LuAlB$_{2}$O$_{6}$ (R$\bar{3}$, #148); PBEsol; modulus of rigidity (Hill average): 92.30 GPa; modulus of elasticity (Hill average): 237.2 GPa; c$_{11}$: 388.1 GPa; c$_{12}$: 132.8 GPa; c$_{13}$: 110.2 GPa
ScNbZn$_{4}$ (F$\bar{4}$3m, #216); PBEsol; D(E) averaged from about 0.2 eV below to about 0.2 eV above E$_{F}$: 1.449 states/eV per atom
V$_{2}$MoS$_{8}$ (Cmm2, #35); r²SCAN; density ρ: 2.513 g cm⁻³; nearest-neighbor distance averaged over all atoms: 2.149 angstrom; lattice parameter a: 4.400 angstrom; lattice parameter b: 22.39 angstrom; length of lattice vector c: 6.093 angstrom; average distance from the S site to its first coordination shell: 2.276 angstrom
MnAuLi (I4mm, #107), magnetic moments in a 120° spiral; BLYP; D(E) averaged from about 0.4 eV below to about 0.4 eV above E$_{F}$: 0.595 states/eV per atom; maximum spin magnetic moment on a single atom: 3.807 μ_B; relative total energy (ferromagnetic start = 0): 81.98 meV per Mn atom
Ti3Co2Cu2Al (Pmm2); PET-OMat-S (machine-learned potential); formation enthalpy: -0.19 eV/atom
Y2S3 (P21/m); DD-r²SCANH; calculated direct band gap: 2.820 eV; vs experiment: Y2S3 (monoclinic, P21/m): band gap = 2.58 eV
Hf$_{2}$Ti$_{4}$NiSb (Pm, #6), (100) in-plane biaxial strain of +1.6%; PBEsol+DMFT; max. long-lived d moment (PM state): 0.214 μ_B; largest instantaneous d-shell magnetic moment: 1.678 μ_B; quasiparticle mass enhancement 1/Z: 1.195
SrFeBi$_{2}$O$_{6}$ (R3, #146), magnetic moments in a 120° spiral; AM05; net spin moment: 0.00 μB/atom
Ti$_{3}$Ir (Fm$\bar{3}$m, #225); r²SCAN+D3(BJ)-ATM (remark: not the ground state); D(E) averaged from about 0.2 eV below to about 0.2 eV above E$_{F}$: 0.690 states/eV per atom; Fermi-surface average of v$_{F}$: 2.536 10⁵ m/s; spin polarization near the Fermi level: -31.03 %; maximum spin magnetic moment on a single atom: 1.469 μ_B; ΔE (vs. Pm$\bar{3}$n phase): -6.75 meV atom⁻¹
V$_{4}$ZnAlC$_{2}$ (P$\bar{6}$m2, #187), +2% [1$\bar{1}$00] uniaxial strain; HISS; calculated band gap: 0.00 eV
BeCd3TeS3 (Amm2); HSE06 (remark: doubtful: two programs disagree under PBEsol); length of lattice vector c: 11.71 angstrom
NaMgSbCl$_{6}$ (P312, #149); BLYP; B$_{0}$: 25 GPa
SrPbMgH$_{6}$ (P3m1, #156); N12; V/N: 11.7 Å³/atom
Pd$_{2}$Ni (P$\bar{3}$m1, #164); PET-OMat-S (machine-learned potential) (remark: without LO-TO splitting); highest Γ-point phonon frequency: 236 cm⁻¹
Hf$_{2}$S (P6$_{3}$/mmc, #194), +1.5% shear, axes [0001] and [11$\bar{2}$0]; WC; D(E) averaged from about 0.2 eV below to about 0.2 eV above E$_{F}$: 0.473 states/eV per atom
Ni$_{2}$PdAuSn$_{2}$ (P4/nmm, #129); PET-OMat-S (machine-learned potential) (remark: without LO-TO splitting); highest Γ-point phonon frequency: 210 cm⁻¹
C20H16Br4InS8Se8 (P-1), at 2 GPa; r²SCAN+D3(BJ); lattice parameter a: 6.383 angstrom; lattice parameter b: 7.774 angstrom; length of lattice vector c: 32.90 angstrom; density ρ: 3.220 g cm⁻³; nearest-neighbor distance averaged over all atoms: 1.470 angstrom; distance from indium to the closest atom in its first coordination shell: 2.486 angstrom; vs experiment: C20H16Br4InS8Se8 (P-1): a = 6.726, b = 8.362, c = 33.554 Å (293.1 K, X-ray diffraction, on the paper's own axes)
Ti3Cr3CN5 (P3m1); r²SCAN; D(E) averaged from about 0.4 eV below to about 0.4 eV above E$_{F}$: 0.362 states/eV per atom; spin polarization near the Fermi level: 36.12 %; maximum spin magnetic moment on a single atom: 2.876 μ_B
Ag6CdGa (P4/mmm), on the lattice of Ag6ZnGa; PBEsol; D(E) averaged from about 0.2 eV below to about 0.2 eV above E$_{F}$: 0.302 states/eV per atom
Ti8N (P42/mnm); PBEsol (remark: doubtful: the cell is unstable against strain in DFT); c$_{11}$: -78.54 GPa; c$_{12}$: 373.6 GPa; c$_{13}$: 83.37 GPa; c$_{33}$: 215.5 GPa; c$_{44}$: 33.39 GPa
MgCd$_{3}$SSe$_{3}$ (P3m1, #156); SevenNet-0 (machine-learned potential); V/N: 28.3 Å³/atom
C$_{4}$H$_{4}$Cl$_{2}$HgN$_{2}$ (C2/c, #15); GLLB-SC; reciprocal of the direction-averaged inverse hole effective mass: 1.941 m_e
Na$_{2}$MgC$_{2}$O$_{6}$ (R$\bar{3}$, #148); rSCAN; V/N: 10.2 Å³/atom; vs experiment: volume = 10.52 Å³/atom (diffraction)
TiW$_{2}$CrN$_{4}$ (P3m1, #156), P3m1 ordered phase, 14% dissimilar pairs; PET-OMat-S (machine-learned potential); V/N: 9.8 Å³/atom